Simulation summary

GGA-PBE run on CsCl-type AuLi finished: density of states within about 0.2 eV of the Fermi energy = 0.240 states/eV per atom, mean magnitude of the group velocity on the Fermi surface = 11.07 10⁵ m/s, elastic stiffness coefficient c11 = 58.36 GPa, elastic stiffness coefficient c12 = 58.41 GPa, elastic stiffness coefficient c44 = 39.20 GPa
PET-MAD-S 1.6 (machine-learned potential) run on TaWCo6 in P-6m2, no. 187, +1.2% [11-20] uniaxial strain finished: atomic volume = 11.5 Å^3/atom
PBE+D3(BJ) run on CaIn2 in P63/mmc finished: density of states within about 0.4 eV of the Fermi energy = 0.183 states/eV per atom
DFT-LDA run on Ga3Sc2AlPN5 in P3, no. 143, under biaxial strain of +4.5% in the (11-20) plane finished: electron effective mass m* = 0.48 m_0
PET-OMat-S (machine-learned potential) run on TaO2F in P42/mmc, no. 131, under biaxial strain of +1.5% in the (001) plane finished: total energy per atom referenced to zero strain = 9.520 meV/atom, average in-plane normal stress (+ tensile, − compressive) = 6.385 GPa
GGA-PBE run on FeCo7 in Cmm2, -1% uniaxial strain along [010] finished: longest center-to-vertex distance in the Co coordination polyhedron = 2.508 Å, mean transverse strain ε_trans = 0.225 %
GFN1-xTB (tight binding) run on GeSiC2 in P-6m2, no. 187, at 8 gigapascals finished: atomic volume = 14.2 Å^3/atom
DFT-LDA run on NbNiSi4 in F222, no. 22 finished: density of states within about 0.2 eV of the Fermi energy = 0.705 states/eV per atom
SevenNet-0+D3(BJ) (machine-learned potential) run on In4Te2SeS in P3m1, no. 156 finished: lowest optical phonon frequency at Γ (imaginary shown as negative) = -39.99 cm-1
GGA-PBE run on antifluorite Mg2Pb, -1% [110] uniaxial strain finished: lowest optical phonon frequency at Γ (imaginary shown as negative) = 160.3 cm-1
PBE+U run on ScV4Cu3O12 in C2/m, no. 12 finished: atomic volume = 10.1 Å^3/atom
PET-OMat-S (machine-learned potential) run on NbMoGe2Si2 in F222, no. 22 finished: atomic volume = 15.1 Å^3/atom
GGA-PBEsol run on rutile-type ZrO2 finished: energy relative to the C2/m phase = -19.29 meV/atom
GGA-PBE run on In5GaN6 in Pmm2, no. 25 finished: longest center-to-vertex distance in the N coordination polyhedron = 2.201 Å
MACE-MPA-0 (machine-learned potential) run on MgCdMnO3 in P3m1, no. 156 finished: atomic volume = 14.5 Å^3/atom
r2SCAN+D3(BJ) run on MgSn2ZnO4 in P4/nmm, no. 129 finished: atomic volume = 14.4 Å^3/atom
GGA-PBEsol run on W2MoO9 in Cmmm, no. 65, +3% (100) biaxial strain, out-of-plane dimension fixed finished: calculated lowest direct band-gap energy E_dir = 0.964 eV
B3LYP run on Pb3HfTi2O9 in P4/mmm, no. 123 finished: calculated band-gap energy = 3.21 eV
GGA-PBE run on NbSiC2 in P3m1 finished: bulk modulus B0 = 196 GPa
GGA-PBEsol run on low cristobalite (SiO2) finished: lowest optical phonon frequency at Γ (imaginary shown as negative) = 45.23 cm-1, direction-averaged optical dielectric constant = 2.254 [lab value: electronic permittivity = 2.2 (along c)]
PET-MAD-S 1.6 (machine-learned potential) run on WC-type NbN in P-6m2, +1% biaxial strain in the (0001) plane finished: atomic volume = 11.1 Å^3/atom [lab value: unstrained NbN (P-6m2): volume = 10.44 Å³/atom (diffraction)]
GGA-PBEsol run on MgCoO2 in R-3m, no. 166 finished: net magnetic moment μ = 0.75 Bohr magnetons per atom
GFN1-xTB (tight binding) run on In2PAs in R-3m, no. 166 finished: bulk modulus B0 = 96 GPa
GGA-PBEsol run on VNbO4 in Pc, no. 7 finished: net magnetic moment μ = 0.33 Bohr magnetons per atom
optB88-vdW run on WS3 in Pm-3m, no. 221, under biaxial strain of +1.5% in the (001) plane (remark: doubtful) finished: total energy per atom referenced to zero strain = 7.801 meV/atom
HSE06@PBE run on Ba2LaTaO6 in C2/m, no. 12, under biaxial strain of +2% in the (001) plane finished: calculated lowest direct band-gap energy E_dir = 5.505 eV
GGA-PBEsol run on rock salt BaSe in Fm-3m, no. 225, at 0.5 gigapascals finished: temperature of fusion (T_fus) = 2190 K [lab value: BaSe (Fm-3m) at ambient pressure: melting point = 2053 K (phase diagram)]
GGA-PBE run on Pb2Ge3Si3 in Cm, no. 8 (remark: doubtful: it includes the strain energy of another functional's geometry) finished: heat of formation = 0.22 eV/atom
MACE-MPA-0 (machine-learned potential) run on TaOSe in Cmmm, no. 65 (remark: without LO-TO splitting) finished: ω_max(Γ) = 543 cm-1
DFT-LDA run on Ni4AgCuSn2 in R-3m, no. 166, uniaxial strain ∥ [0001]: +2.25%, transverse dimensions constant finished: density of states within about 0.2 eV of the Fermi energy = 0.529 states/eV per atom
PET-OMAD-S+D3(BJ) (machine-learned potential) run on In4PAs3 in Cmm2, no. 35, under biaxial strain of +2.4% in the (100) plane finished: atomic volume = 27.5 Å^3/atom
MS2 run on PbSnO2, 2D form finished: ionization potential = 4.81 eV